First-principles data

formula & symmetry & case & functional & remark & result & experiment \\
\hline
MoFeIr2 & Pmmm & - & TM & not the ground state & density of states within about 0.2 eV of the Fermi energy 0.712 states/eV per atom; average Fermi velocity 4.391 10⁵ m/s; degree of spin polarisation around E_F -4.17 %; largest on-site spin moment 2.537 μ_B & - \\
BaCaMg4Sb4 & Cmmm & - & DFT (LDA) & doubtful: it includes the strain energy of another functional's geometry & E_form -0.68 eV atom⁻¹ & - \\
In3GaP3Sb & Amm2, #38 & - & hybrid DFT (HSE06) & - & softest optical mode frequency at q = 0 (negative if unstable) 52.67 cm-1 & - \\
C3Se8 & P-1, #2 & under 0.5 GPa pressure & rev-vdW-DF2 & - & V/N 22.5 Å^3/atom & - \\
RuNiCu9Al & P3m1 & - & DFT (PBEsol) & - & unit-cell parameter a 4.043 Å; cell length c 9.968 Å; mass density 8.927 g cm⁻³; average distance from each atom to its closest neighbor 2.443 Å & - \\
In2MnZnF6 & Fm-3m, #225 & under uniaxial strain of -3% in the [110] direction & PBEsol+U & - & V/N 14.4 Å^3/atom & - \\
NbPt3 & I4/mmm, #139 & biaxially strained by +2.4% in the (001) plane & CHGNet 0.3.0 (machine-learned potential) & - & V/N 16.1 Å^3/atom & unstrained NbPt3 (P21/m): volume = 15.35 Å³/atom (diffraction) \\
KLa2NbO6 & C2/m, #12 & - & DFT (r2SCAN) & - & electron effective mass 2.33 m0 & - \\
AsS2 & C2/m, #12 & - & HSE06+D3 & - & V/N 20.8 Å^3/atom & - \\
MnGa2 & P4/mmm & - & PBEsol+DMFT & - & largest paramagnetic-state d-shell local moment at long times 1.511 μ_B; largest unscreened (instantaneous) d-shell local moment 2.408 μ_B; ratio of the quasiparticle effective mass to the band mass 3.429 & - \\
InAl4P4As & I-4 & - & rSCAN & doubtful & electron effective mass 0.33 m0 & - \\
VRu8 & I4/mmm, #139 & - & HISS & - & density of states within about 0.2 eV of the Fermi energy 0.853 states/eV per atom & - \\
CsRbCu4Cl4I2 & Pm, #6 & - & DFT (PBEsol) & - & E_form -0.95 eV atom⁻¹ & - \\
KBe2F5 & C2, #5 & ε = +1% along [001], all other strain components zero & mBJ & - & calculated minimum direct energy gap 12.40 eV & - \\
Pb3STe2 & Immm, #71 & biaxially strained by -1.5% in the (010) plane & DFT (PBEsol) & doubtful & hole conductivity effective mass (directional harmonic mean) 0.101 m0 & - \\
CuAgAl2Te4 & P1, #1 & ε_biax = +3% in the (001) plane, all other strains zero & hybrid DFT (HSE06) & - & calculated minimum direct energy gap 0.730 eV; energy relative to the unstrained structure 15.71 meV per atom; average in-plane stress (σ_xx + σ_yy)/2 (tensile > 0) 2.802 GPa & - \\